DFT results

CuAl$_{2}$ (space group I4/mmm, no. 139) by HISS => bulk modulus 103 GPa [experiment: CuAl2 (I4/mcm): bulk modulus 117 GPa (powder, equation of state fit)]
VCo$_{5}$Ga$_{6}$ (space group Immm, no. 71), (010) biaxial strain, ε = +2% by PBEsol+DMFT => largest local d moment surviving at long times in the paramagnet 1.866 μB, largest instantaneous d-shell magnetic moment 2.514 μB
Ti$_{4}$CoCu (space group P4/mmm, no. 123), (110) biaxial strain, ε = -1% by EAM (force field) (remark: doubtful: it relaxed to a cell whose proportions differ from the given one's by over 8%) => V/N 15.4 Å3/atom
NbMoAuAl$_{5}$ (space group Pmm2, no. 25) by PBEsol => DOS near E$_{F}$ (about ±0.2 eV) 0.340 states/eV per atom, G$_{H}$ 91.69 GPa, Hill-averaged Young's modulus 228.2 GPa, isotropic Poisson ratio (VRH) 0.244, isotropic aggregate V$_{P}$ 6.223 km/s, S-wave velocity of the polycrystalline material 3.620 km/s